Calculated properties

rhombohedral Zn5SeTe4 in R3m
functional: r²SCAN+D3(BJ)
remark: doubtful: it includes the strain energy of another functional's geometry
formation energy from the elements: -0.57 eV atom⁻¹

monoclinic Ga6PN5 in Cm
functional: GGA-PBEsol
directionally averaged hole effective mass (harmonic mean): 0.424 m_e
arithmetic mean of the Voigt and Reuss shear moduli: 79.37 GPa
Hill-averaged Young's modulus: 198.1 GPa
maximum phonon frequency at Γ (simulation cell): 809.5 cm^-1
enthalpy of mixing ΔH_mix from the R-3m end members GaP and GaN: 41.70 meV atom⁻¹

trigonal Ti3CN2 in P-3m1, S substitutional on N (SN), 1 out of 8
functional: GGA-PBE
substitutional energy: 2.44 eV

h-MgO in P63/mmc, (11-20) facet, film thickness 8.7 Å
functional: GGA-PBE
remark: doubtful: it includes the strain energy of another functional's geometry
E_surf: 1.13 J m⁻²
measured: MgO (Fm-3m): mean surface energy 1.15 J/m² (surface enthalpy, heat of solution)

Ga2SeS in P63mc, sheet, 2 layers
functional: PBE+D3(BJ)
remark: doubtful
IP: 5.47 eV

orthorhombic B4NP3 in Pmm2, neutral vacancy on the P sublattice (VP) (site 2 of 2), 32-atom supercell, referenced to the pure elements
functional: GGA-PBE
formation enthalpy: 4.81 eV

diamond-cubic Ge in Fd-3m, (110) surface, 12.1 Å film, hydrogen-capped
functional: PBE+D3(BJ)
computed Eg^dir: 0.853 eV

tetragonal K2BrCl in P4/mmm
functional: DFT-LDA
remark: doubtful: it includes the strain energy of another functional's geometry
enthalpy of mixing ΔH_mix from the Fm-3m end members KCl and KBr: 10.81 meV atom⁻¹

alpha-NaFeO2-type KBiS2, (11-20) facet, film thickness 12.3 Å
functional: GGA-PBEsol
electron affinity: 2.71 eV

monoclinic Pt3PdGe2Si2 in Pm, Al substitutional on Si (AlSi) (8-fold site), 1 out of 8
functional: GGA-PBEsol
substitutional energy: -0.66 eV

cubic RuGe in Pm-3m, (110) facet, film thickness 12.7 Å
functional: HSE
computed bandgap energy: 0.00 eV
measured: bulk RuGe (B20 cubic, P213): band gap 0.15 eV (ceramic, electrical resistivity)

orthorhombic AgCuAl2 in Imm2, (100) facet, film thickness 4.4 Å
functional: r²SCAN
N(E) within ~0.2 eV of EF: 0.489 states/eV per atom

hexagonal WMoS2Se2 in P-6m2, neutral Mo-on-S antisite defect (MoS), 24-atom supercell
functional: HSE06@PBE
computed largest energy gap near the Fermi level: 0.765 eV
computed energy of the lowest unoccupied state relative to the highest occupied state: 0.765 eV
total magnetization of the cell: 2 Bohr magnetons
max. atomic spin moment ms: 1.598 Bohr magnetons
measured: WMoS2Se2 (alloy, P63/mmc): optical gap 1.74 eV (nanostructure, UV-Vis absorbance)

monoclinic InGaAl4N6 in Cm, neutral In-on-Al antisite defect (InAl) (site 2 of 4), 36-atom supercell
functional: HSE06@PBE
computed largest energy gap near the Fermi level: 3.589 eV
computed energy of the lowest unoccupied state relative to the highest occupied state: 3.589 eV

SrPdZnSi2 in I-4m2
functional: GGA-PBE
N(E) within ~0.2 eV of EF: 0.322 states/eV per atom

Na2TaNbO6 in R3
functional: GGA-PBEsol
formation energy from the elements: -2.67 eV atom⁻¹

trigonal TiAl in P-3m1, (10-10) facet, film thickness 5.1 Å
functional: EAM (force field)
E_surf: 1.08 J m⁻²

trigonal Co9Pd5 in P3m1
functional: MACE-MPA-0 (machine-learned potential)
formation energy from the elements: 0.08 eV atom⁻¹

orthorhombic BaZnOS in Cmcm
functional: GLLB-SC
computed Eg^dir: 4.298 eV

2H-WSSe in P63mc, sheet, 1 layer
functional: rev-vdW-DF2
remark: doubtful
IP: 5.17 eV

ScBS3 in I-4m2
functional: GGA-PBE
remark: doubtful: it includes the strain energy of another functional's geometry
formation energy from the elements: -0.96 eV atom⁻¹

cubic LiZnN in F-43m
functional: r²SCAN+D3(BJ)
computed largest energy gap near the Fermi level: 0.912 eV
computed energy of the lowest unoccupied state relative to the highest occupied state: 0.912 eV
measured: band gap 1.98 eV (photoacoustic spectroscopy)

monoclinic In4P2AsSb in Cm, (010) facet, film thickness 8.6 Å
functional: GGA-PBEsol
E_surf: 0.51 J m⁻²

HfZr2N3 in I4/mmm
functional: PET-OMat-S (machine-learned potential)
frequency of the lowest Γ-point optical mode (negative values denote imaginary frequencies): 134.2 cm^-1

tetragonal NiCu5 in P4/mmm, (110) facet, film thickness 5.3 Å
functional: EAM (force field)
E_surf: 2.21 J m⁻²

monoclinic ZrTiSe4 in P2/m, neutral Zr-on-Ti antisite defect (ZrTi), 24-atom supercell, referenced to the pure elements
functional: rev-vdW-DF2
remark: doubtful: it includes the strain energy of another functional's geometry
formation enthalpy: -0.51 eV

rhombohedral InGaZnO4 in R3m, (11-20) facet, film thickness 8.4 Å
functional: GGA-PBEsol
IP: 6.20 eV

tetragonal PtNiAl2 in I4/mmm, (100) facet, film thickness 4.1 Å
functional: DFT-LDA
remark: doubtful: it includes the strain energy of another functional's geometry
E_surf: 1.94 J m⁻²

Ta2NbSi6 in C222
functional: revTPSS
N(E) within ~0.4 eV of EF: 0.307 states/eV per atom

In3GaTe2Se2 in P3m1, Si substituting for In (next to 1 Ga and 3 Te), 16.7% Si
functional: PBE+D3(BJ)
a: 4.100 Å
cell parameter along the c axis: 16.58 Å
avg. dopant–NN distance (4 neighbors): 2.576 Å
change in average atomic volume: -2.572 %

monoclinic HfZrO4 in P21/c, (001) facet, film thickness 10.8 Å
functional: PBE0@PBE
electron affinity: 2.04 eV

hexagonal HfMoN2 in P-6m2, (11-20) facet, film thickness 5.9 Å
functional: GGA-PBE
remark: doubtful: it includes the strain energy of another functional's geometry
E_surf: 2.22 J m⁻²